At the optB86b-vdW level, rhombohedral Ge$_{4}$As$_{3}$ (R$\bar{3}$m, No. 166) shows an average volume per atom of 20.3 A^3/atom.
According to r²SCAN, HgBe2Te3 (Imm2) has an elastic shear modulus of 29 GPa and a modulus of elasticity of 74 GPa.
At the r²SCAN level, orthorhombic MnFeNS (Pna2$_{1}$, No. 33) shows an average volume per atom of 14.9 A^3/atom.
According to HSE06, Tl3Au5S4 (R-3m) has a calculated minimum direct energy gap of 1.32 eV.
According to r2SCAN+U, Lu2CrSbO7 (Imma) has a density of 8.22 g/cc and a signed distance to the hull of all other phases (positive above) of 0 meV/atom.
At the PBEsol level, the (100) face of monoclinic Lu$_{5}$Zr$_{2}$TiN$_{8}$ (C2/m, No. 12) shows a specific surface energy of 1.41 J/m^2.
Measurements on MoP (P-6m2) find a bulk modulus of 213 GPa (WC-type hexagonal, powder, 300 K, high-pressure synchrotron XRD). At the r2SCAN+D4 level, MoP (P-6m2) shows a B$_{0}$ of 236 GPa.
According to HSE06, monoclinic CdTi$_{3}$O$_{7}$ (Cc, No. 9) has a calculated minimum direct energy gap of 4.46 eV, a calculated E$_{g}$^SOC of 4.44 eV, a density of 5.05 g/cc and a signed distance to the hull of all other phases (positive above) of 61 meV/atom.
According to PBEsol, the (210) face of tetragonal TiNbRu$_{4}$Ga$_{2}$ (P4/mmm, No. 123) has a specific surface energy of 2.81 J/m^2.
At the r2SCAN+U level, monoclinic BaZnMoF$_{7}$ (P2$_{1}$/c, No. 14) (remark: without scattering by spins) shows a BTE-calculated LTC along the a axis at 300 K using r2SCAN+U of 1.32 W/(m·K), a κ$_{lat}$,b (300 K, BTE, r²SCAN+U) of 1.40 W/(m·K), a c-axis lattice thermal conductivity at 300 K from the Boltzmann transport equation with r2SCAN+U of 1.55 W/(m·K), a phonon thermal conductivity κ$_{ph}$ in the direction where it is highest, from the Boltzmann equation with r2SCAN+U at 300 K of 1.56 W/(m·K) and a r2SCAN+U BTE mean phonon thermal conductivity at 300 K neglecting phonon-isotope scattering of 1.43 W/(m·K).
At the Boltzmann equation in r2SCAN, with Zn's mass set to 28 level, chalcopyrite zinc silicon phosphide (temperature: 300, grain: 20, mass of: Zn, mass: 28.0) shows a directionally averaged κ$_{L}$ at 300 K from the r2SCAN phonon BTE with one element's mass altered of 48.94 W/(m·K), a largest principal value of the r2SCAN BTE lattice thermal conductivity tensor at 300 K with the mass of one element artificially altered of 50.06 W/(m·K), a κ$_{lat}$ along the lowest-conductivity axis (T = 300 K, BTE, r²SCAN, mass of one atomic species changed) of 48.38 W/(m·K), a lattice thermal conductivity anisotropy κ$_{max}$/κ$_{min}$ at 300 K with one element's mass changed (BTE, r2SCAN) of 1.03, a mean phonon thermal conductivity of the isotopically pure crystal at 300 K from the Boltzmann transport equation in r2SCAN, with the mass of one element altered of 50.58 W/(m·K) and a mean relative phonon linewidth at 300 K (BTE, r2SCAN, one element's mass changed) of 0.45 %.
According to r2SCANh, ZnBe4(CN2)5 (P42/mmc) (remark: without LO-TO splitting) has a highest-frequency Γ mode without LO–TO splitting of 2171 cm-1.
According to r²SCAN, the (001) surface of CuFe4AlS8 (P-4) has a specific surface energy of 0.49 J/m^2.
According to HSE06, LiSr2AlBi2H2 (#115) has a calculated band gap of 1.05 eV.
At the Boltzmann transport at a constant relaxation time (r2SCAN's bands fitted to HSE06's, with spin-orbit coupling) level, Ac2BiO2 (Cmce) (temperature: 300, bands: hse06, doping: 20) shows an n-type Seebeck coefficient S (CRTA, n = 10²⁰ cm⁻³, T = 300 K) of -190 μV/K, a conductivity effective mass at an electron concentration of 10²⁰ cm⁻³ and 300 K of 0.55 m_e, a N$_{v}$*K* for electrons (n = 10²⁰ cm⁻³, T = 300 K) of 6.4, a maximum n-type power factor at 300 K (τ = 10 fs) of 18.9 μW/(cm K²), a best-axis power factor S²σ at optimal electron doping at 300 K for a relaxation time of 10 fs of 31.9 μW/(cm K²) and an n-type power factor anisotropy at 300 K (best-axis peak over worst-axis value at the same doping) of 21.8.
At the r2SCAN+U level, orthorhombic SmMoO$_{3}$ (Pnma, No. 62) shows an average volume per atom of 12.8 A^3/atom.